Ca9B2C4Cl8 (Cmcm): theory against experiment

Volume
- expt.: 20.50 Å³/atom (diffraction)
- calculated, DFT-r2SCAN: 20.49 Å³/atom